Computed values

a (01-18)-oriented HgRh4Y3 surface (#166) was studied in DFT-r2SCAN, where its WF equals 3.68 eV.
Within DFT-r2SCAN, AgCa2Si3 (#69) is found to have a phonon-limited electrical resistivity at 300 K in the lowest-resistivity direction of 31.10 uOhm cm.
The (131) surface of Ho2Mg (Cmcm) was studied in r²SCAN+rVV10, where its WF equals 3.50 eV.
Within Boltzmann equation in r²SCAN, CdMg14O16Zn (#123) is found to have a max-to-min anisotropy ratio of the phonon thermal conductivity at 300 K from r²SCAN BTE calculations of 1.02, a lowest principal lattice thermal conductivity at 300 K from the phonon Boltzmann equation with r2SCAN force constants of 15.60 W/mK, a mean phonon Γ/ω at 300 K (r2SCAN BTE) of 1.29 % and a direction-averaged lattice contribution to the thermal conductivity at 300 K from Boltzmann transport theory at the r2SCAN level of 15.72 W/mK.
a (10-11)-oriented Al3FeHo2 surface (#166) was studied in r²SCAN+rVV10, where its surface formation energy equals 1.71 J/m2.
Sn3O4 (P42/mbc) was studied in DFT-r2SCAN, where its shear modulus G equals 20 GPa and its Young's modulus E equals 55 GPa.
In experiments on BiNbO4 (P-1), the volume is 13.55 Å³/atom (diffraction). bismuth orthoniobate (#60) was studied in r²SCAN+rVV10, where its volume equals 14.0 A^3/atom.
Within DFT-HSE06, S3Sb4 (#62) is found to have a calculated smallest valence-to-conduction band separation at the same k-point of 2.01 eV.